As measured, Be2SiO4 (R-3) has a volume of 8.75 Å³/atom (298 K, diffraction). At the r²SCAN level, Be2SiO4 in P21/m shows a V/N of 9.2 Å^3/atom.